Calculations on AuMoZr2 (Fm-3m) ((001) plane strained biaxially by +1%) with PET-OMat-S (machine-learned potential) yield a volume per atom of 19 Å³ per atom. Calculations on AlGeO3 (P-31m) with r2SCAN yield a volume per atom of 12 Å³ per atom. With vdW-DF-cx, we obtain for ScSrSb (P4/nmm) a volume per atom of 29 Å³ per atom. With r2SCAN, we obtain for ZrTiGe (Pmm2) a volume per atom of 18 Å³ per atom. Calculations on SnHf4C2As (P-6m2) with r2SCAN-L yield a volume per atom of 17 Å³ per atom. With HSE06, we obtain for PtSrBaGe (R3m) a volume per atom of 37 Å³ per atom. With r2SCAN, we obtain for Rb2Zn2OSeS (Cm) a volume per atom of 23 Å³ per atom. When unstrained InP (F-43m) is measured, the volume is 25.03 Å³/atom (diffraction). With Vashishta (force field), we obtain for zinc-blende InP (F-43m) (-1.5% biaxial strain in the (110) plane) a volume per atom of 25 Å³ per atom.